Simulation summary

- CsCl-type cesium iodide, -1.2% biaxial strain in the (110) plane: GW (G₀W₀@LDA) calculated E$_g$ 5.5 eV; vs experiment: unstrained CsI (CsCl type, Pm-3m): band gap = 6.1 eV
- hexagonal Os$_2$Zr (P6$_3$/mmc, hexagonal): LDA (VWN) calculated E$_g$ 0.0 eV; vs experiment: band gap = 0 eV (a metal, no gap)
- tetragonal ordered In$_{0.5}$Ga$_{0.25}$Al$_{0.25}$Sb (P$\bar{4}$m2, tetragonal): GGA-PBE calculated E$_g$ 0.0 eV
- orthorhombic titanium orthosilicate (Cmmm, orthorhombic), at 5 GPa: TASK calculated E$_g$ 2.0 eV
- tetragonal Pd$_3$As (I$\bar{4}$, tetragonal), on the lattice of Pd3P: DFT-LDA calculated E$_g$ 0.0 eV
- tetragonal ordered Mg$_{0.75}$Zn$_{0.25}$O (P4/mmm, tetragonal): GGA-PBE calculated E$_g$ 2.5 eV
- orthorhombic PtFeSr (Imma, orthorhombic), +1.2% uniaxial strain along [100]: GGA-PBE calculated E$_g$ 0.0 eV
- Sc2InP3 (P-6m2), at 5 GPa: r2SCAN+rVV10 calculated E$_g$ 0.0 eV
- monoclinic LaMg$_4$NaP$_4$ (P2/m, monoclinic): BLYP+D3 calculated E$_g$ 1.0 eV
- CsBiF6 (R-3), -1% biaxial strain in the (0001) plane: PBE+D3 calculated E$_g$ 2.9 eV
- rhombohedral Ba$_2$F$_3$Cl (R3m, rhombohedral), on the lattice of Sr2F3Cl: HSE06@PBE calculated E$_g$ 7.7 eV
- monoclinic CrKAs$_2$S$_7$ (C2, monoclinic), +2.4% biaxial strain in the (001) plane, other dimensions held: GGA-PBEsol calculated E$_g$ 0.4 eV